DFT results

| crystal | symmetry | theory | result | experiment |
|---|---|---|---|---|
| silver palladium oxide (AgPdO2) | P2/m | r²SCAN+rVV10 | density 7.90 g/cc; energy relative to the most stable decomposition products 8 meV atom⁻¹; cohesive energy of the solid 3.77 eV atom⁻¹ | - |
| BaSrSiO4 | P-3m1 | DFT-HSE06 | theoretical minimum direct band gap 6.00 eV | - |
| intermetallic Re3Fe | Pm-3m | DFT-r2SCAN | net magnetization 0.4 μB per atom | - |
| dysprosium cobalt oxide (Dy3CoO6) | Cmc21 | r²SCAN+U | modulus of elasticity in shear 58 GPa; Young's modulus (Y) 155 GPa | - |
| ZnSnAsP | I212121 | DFT-HSE06 | theoretical band gap 1.2 eV | - |
| yttrium phosphide (YP5) | P21/m | DFT-HSE06 | theoretical minimum direct band gap 1.36 eV | - |
| MgMnO3 ilmenite(0001) surface | - | r²SCAN+U | ionization potential (IP) 5.8 eV | - |
| chalcopyrite ZnSiP2 | - | DFT-HSE06 | bulk modulus K at the HSE06 level 92.2 GPa; modulus of rigidity from HSE06 58 GPa; Young's modulus E from the HSE06 hybrid functional 143 GPa | bulk modulus = 97.5 GPa (powder) |
| cryolite-type K3YF6 | P21/c | DFT-HSE06 | theoretical minimum direct band gap 8.97 eV | - |
| silver zinc tin sulfide (Ag2ZnSnS4) | I-42m | the RPA on formation and cohesion (on r²SCAN's orbitals) | RPA cohesive energy 3.10 eV atom⁻¹ | - |
| Ba2CrO5 | C2/m | DFT-HSE06 | theoretical minimum direct band gap 2.37 eV | - |
| CsSbO2 | C2/c | DFT-HSE06 | theoretical minimum direct band gap 3.44 eV | - |